Calculated properties

| formula | symmetry | case | lab value | method | volume [Å³/atom] |
|---|---|---|---|---|---|
| C15 TiCo2 | Fd-3m | - | volume 12.55 Å³/atom (diffraction) | DFT (PBEsol) | 11.8 |
| ordered NaLiTe0.5Se0.5 | R3m, no. 160 | - | - | DFT (PBE) | 25.5 |
| La2FeAlO6 | P4/mmm | at 3 GPa | - | DFT (PBE) | 11.1 |
| In2Ga2AlSb5 | Imm2 | +3% biaxial strain in the (001) plane | - | DFT (PBE) | 33.5 |